{"formula": "TeCl₄", "sg": "C2/c", "xc": "PBE0", "remark": "it relaxed far from the starting structure", "lattice constant a [Å]": 18.659, "length of lattice vector b [Å]": 10.589, "c-axis lattice parameter [Å]": 17.476, "β [deg]": 114.04}
{"formula": "type-II clathrate Na₃Si₁₇", "xc": "LAK", "lattice constant a [Å]": 14.738, "lab value": "a = 14.712 Å (clathrate-II, 300 K, synchrotron powder XRD)"}
{"formula": "α-Ta₂C", "xc": "BEEF-vdW", "lattice constant a [Å]": 3.120, "c-axis lattice parameter [Å]": 4.962, "lab value": "a = 3.103, c = 4.938 Å (β, hexagonal)"}
{"formula": "In6S7", "sg": "P21/m", "xc": "PBE0", "lattice constant a [Å]": 9.164, "length of lattice vector b [Å]": 3.905, "c-axis lattice parameter [Å]": 17.453, "β [deg]": 102.12, "lab value": "a = 9.09, b = 3.887 Å (crystal structure determination, on the paper's own axes)"}
{"formula": "NbF₅", "sg": "C2/m", "xc": "r2SCAN0", "lattice constant a [Å]": 9.606, "length of lattice vector b [Å]": 14.416, "c-axis lattice parameter [Å]": 5.026, "β [deg]": 97.44, "lab value": "a = 9.486, b = 14.297, c = 4.989 Å (single crystal, 100 K, single-crystal XRD, on the paper's own axes)"}
{"formula": "tetragonal CsPb₂Br₅", "xc": "AM05", "lattice constant a [Å]": 8.460, "c-axis lattice parameter [Å]": 16.004, "lab value": "a = 8.48, c = 15.25 Å (body-centered tetragonal, 300 K)"}
{"formula": "CrB-type ZrPd", "xc": "r2SCAN+D4", "lattice constant a [Å]": 3.359, "length of lattice vector b [Å]": 10.394, "c-axis lattice parameter [Å]": 4.335}
{"formula": "Sr₂Si₅N₈", "sg": "Pmn2₁", "xc": "revPBE+D3", "lattice constant a [Å]": 5.699, "length of lattice vector b [Å]": 6.794, "c-axis lattice parameter [Å]": 9.334}
{"formula": "Heusler Pd₂ZrAl", "xc": "revPBE", "lattice constant a [Å]": 6.494, "lab value": "a = 6.394 Å (polycrystal, powder X-ray diffraction)"}
{"formula": "defect chalcopyrite ZnIn₂Te₄", "xc": "optB88-vdW", "lattice constant a [Å]": 6.217, "c-axis lattice parameter [Å]": 12.466, "lab value": "a = 6.122, c = 12.24 Å (defect chalcopyrite, 298 K)"}
{"formula": "Mg₂Pb", "sg": "Fm3̄m", "xc": "HSEsol", "lattice constant a [Å]": 6.782, "lab value": "a = 6.82 Å (fluorite type (C1))"}
{"formula": "Ti₂AlC MAX phase", "sg": "P6₃/mmc", "xc": "RPBE", "lattice constant a [Å]": 3.086, "c-axis lattice parameter [Å]": 13.845, "lab value": "a = 3.04, c = 13.6 Å (powder, XRD)"}